First-principles data

Sr3Pt3Zn2 [Cmcm]
functional: r²SCAN
volume: 23.1 Å³ per atom

SrCa2Sc6O12 [#147]
functional: r²SCAN+rVV10
volume: 12.0 Å³ per atom

Mg2V2O7 [C2/c]
functional: r²SCAN
volume: 13.3 Å³ per atom
measured: Mg2V2O7 (P-1): volume 12.13 Å³/atom (diffraction)

ZrTa3C4 [R-3m]
functional: r²SCAN
volume: 11.5 Å³ per atom

MnRhBi2Sb [#65]
functional: r²SCAN+rVV10
volume: 24.2 Å³ per atom

AgIn5O8 [#216]
functional: r²SCAN+rVV10
volume: 13.8 Å³ per atom

Y3BiTe2 [#12]
functional: r²SCAN
volume: 30.1 Å³ per atom

MgIrO4 [P2/c]
functional: HSE06
volume: 10.8 Å³ per atom